First-principles data

the RPA on the volume (on r2SCAN's orbitals) run on V4CuLi3O12 (space group C2, No. 5) finished: V_RPA = 11.75 Å³/atom
the RPA on the volume (on r2SCAN's orbitals) run on bcc vanadium finished: V_RPA = 13.77 Å³/atom [lab value: volume = 13.72 Å³/atom (diffraction)]